DFT results

| compound | symmetry | system | functional | remark | result | measured |
|---|---|---|---|---|---|---|
| monoclinic HgAl5 | P2/m, no. 10 | - | LDA (VWN) | doubtful: the k-mesh, or the interpolation on it, may be too coarse | average DOS within approximately ±0.2 eV of the Fermi level 0.386 states/eV per atom | - |
| CrReS6 | P4/m | - | r2SCAN+rVV10 | - | average DOS within approximately ±0.2 eV of the Fermi level 0.422 states/eV per atom | - |
| MnFe4 | I4/mmm | +1% biaxial strain in the (001) plane | WC | doubtful | average DOS within approximately ±0.2 eV of the Fermi level 0.960 states/eV per atom; electron spin polarization in an energy window around E_F 7.50 %; largest atomic spin magnetic moment 2.433 μ_B | - |
| monoclinic Pd4AuAgSn4 | Pm, no. 6 | applied [100]–[010] shear of +1.5% | LDA | - | average DOS within approximately ±0.2 eV of the Fermi level 0.342 states/eV per atom; ΔE vs. the undeformed cell 0.250 meV atom⁻¹; shear stress 0.279 GPa | - |
| YNbSe2Te2 | P-6m2 | at 4 GPa | LDA | - | average DOS within approximately ±0.2 eV of the Fermi level 0.933 states/eV per atom | - |
| tetragonal PtNi2 | I4/mmm, no. 139 | - | PBE | - | average DOS within approximately ±0.2 eV of the Fermi level 1.527 states/eV per atom; mean Fermi velocity ⟨v_F⟩ 2.923 10⁵ m/s; electron spin polarization in an energy window around E_F -67.08 %; largest atomic spin magnetic moment 0.719 μ_B | - |
| orthorhombic NbCoCu | Imma, no. 74 | +1.2% [001] uniaxial strain | PBEsol | - | average DOS within approximately ±0.2 eV of the Fermi level 1.294 states/eV per atom; electron spin polarization in an energy window around E_F 3.97 %; largest atomic spin magnetic moment 0.145 μ_B; ΔE vs. the undeformed cell 1.097 meV atom⁻¹; uniaxial tensile stress (negative in compression) 2.263 GPa | - |
| hexagonal LuPtSn | P-62m, no. 189 | - | PBE | - | average DOS within approximately ±0.2 eV of the Fermi level 0.346 states/eV per atom | - |
| rhombohedral Hf2Nb2TaC5 | R3m, no. 160 | - | LAK | - | average DOS within approximately ±0.2 eV of the Fermi level 0.261 states/eV per atom | - |
| tetragonal CoCuAl4 | P4/mmm, no. 123 | lattice fixed to that of IrCuAl4 | PBEsol | - | average DOS within approximately ±0.2 eV of the Fermi level 0.534 states/eV per atom | - |
| Ag5CdAl2 | Pmm2 | - | PBEsol | - | average DOS within approximately ±0.2 eV of the Fermi level 0.255 states/eV per atom | - |
| zirconium ditelluride | - | freestanding sheet, uniaxial strain of -0.5% parallel to the shortest primitive vector | MS2 | - | average DOS within approximately ±0.2 eV of the Fermi level 0.284 states/eV per atom | - |
| tetragonal YCuCoP2 | I-4m2, no. 119 | -3% [001] uniaxial strain | PW91 | - | average DOS within approximately ±0.2 eV of the Fermi level 0.351 states/eV per atom | - |
| trigonal NbMoSSe3 | P3m1, no. 156 | - | LDA | - | average DOS within approximately ±0.2 eV of the Fermi level 0.451 states/eV per atom | - |
| trigonal TiVWN3 | P3m1, no. 156 | - | r2SCAN | - | average DOS within approximately ±0.2 eV of the Fermi level 0.485 states/eV per atom | - |
| rhombohedral Ni3Cu3In2 | R-3m, no. 166 | - | r2SCAN | - | average DOS within approximately ±0.2 eV of the Fermi level 0.548 states/eV per atom | - |
| monoclinic antimony tritelluride | C2/c, no. 15 | at 2 GPa | RPBE+D3 | doubtful | average DOS within approximately ±0.2 eV of the Fermi level 0.386 states/eV per atom | - |
| beta-tin Si | I41/amd | - | LDA | - | average DOS within approximately ±0.2 eV of the Fermi level 0.350 states/eV per atom; mean Fermi velocity ⟨v_F⟩ 12.82 10⁵ m/s | - |
| Fe2AlB2 MAB phase | - | biaxially strained by +1.6% in the (001) plane | PBE | - | average DOS within approximately ±0.2 eV of the Fermi level 0.432 states/eV per atom; electron spin polarization in an energy window around E_F -11.52 %; largest atomic spin magnetic moment 1.317 μ_B; ΔE vs. the undeformed cell 6.348 meV atom⁻¹; average in-plane stress (tensile positive) 6.670 GPa | unstrained Fe2AlB2 (Cmmm): ordered moment 1.22 μB (for Fe, 5 K, SQUID saturation magnetization per Fe atom) |
| cubic CuIn | Pm-3m, no. 221 | lattice fixed to that of AgIn | WC | - | average DOS within approximately ±0.2 eV of the Fermi level 0.450 states/eV per atom; mean Fermi velocity ⟨v_F⟩ 10.99 10⁵ m/s | - |
| hexagonal BaAu5 | P6/mmm, no. 191 | +3% [1-100] uniaxial strain | rSCAN | doubtful: the k-mesh, or the interpolation on it, may be too coarse | average DOS within approximately ±0.2 eV of the Fermi level 0.431 states/eV per atom | - |
| hexagonal tantalum mononitride | P63mc, no. 186 | - | PBEsol | - | average DOS within approximately ±0.2 eV of the Fermi level 0.215 states/eV per atom; E − E(P-62m) 463.6 meV atom⁻¹ | - |
| Ti2CN | R-3m | +1% biaxial strain in the (0001) plane | PBEsol | - | average DOS within approximately ±0.2 eV of the Fermi level 0.324 states/eV per atom; mean Fermi velocity ⟨v_F⟩ 6.046 10⁵ m/s; ΔE vs. the undeformed cell 3.462 meV atom⁻¹; average in-plane stress (tensile positive) 5.967 GPa | - |
| hexagonal Ta4VN5 | P-6m2, no. 187 | biaxially strained by +0.8% in the (0001) plane | PBEsol | - | average DOS within approximately ±0.2 eV of the Fermi level 0.075 states/eV per atom; ΔE vs. the undeformed cell 3.161 meV atom⁻¹; average in-plane stress (tensile positive) 6.287 GPa | - |
| orthorhombic Sn2GePb7 | Imm2, no. 44 | - | TPSS | - | average DOS within approximately ±0.2 eV of the Fermi level 0.230 states/eV per atom | - |
| Ga3NPAs | Cm | -1% biaxial strain in the (001) plane | PBEsol | - | average DOS within approximately ±0.2 eV of the Fermi level 0.022 states/eV per atom; ΔE vs. the undeformed cell 1.993 meV atom⁻¹; average in-plane stress (tensile positive) -1.799 GPa | - |
| PbSnSe3 | - | freestanding sheet | PBE | - | average DOS within approximately ±0.2 eV of the Fermi level 0.331 states/eV per atom | - |
| rhombohedral Zr3CN | R-3, no. 148 | +0.8% [0001] uniaxial strain | PBE | - | average DOS within approximately ±0.2 eV of the Fermi level 0.722 states/eV per atom | - |
| cubic LiPd2Sn | Fm-3m, no. 225 | - | PBEsol | - | average DOS within approximately ±0.2 eV of the Fermi level 0.397 states/eV per atom; mean Fermi velocity ⟨v_F⟩ 8.640 10⁵ m/s | - |
| rhombohedral PbSiSb2 | R3m, no. 160 | - | r2SCAN+rVV10 | - | average DOS within approximately ±0.2 eV of the Fermi level 0.176 states/eV per atom; mean Fermi velocity ⟨v_F⟩ 4.275 10⁵ m/s | - |
| orthorhombic Pd3Ru2PtSi3 | Amm2, no. 38 | biaxially strained by +2% in the (001) plane | PBEsol | - | average DOS within approximately ±0.2 eV of the Fermi level 0.541 states/eV per atom; ΔE vs. the undeformed cell 6.240 meV atom⁻¹; average in-plane stress (tensile positive) 3.739 GPa | - |
| AgPd2Sn | F-43m | - | PBEsol | - | average DOS within approximately ±0.2 eV of the Fermi level 0.386 states/eV per atom; mean Fermi velocity ⟨v_F⟩ 9.409 10⁵ m/s | - |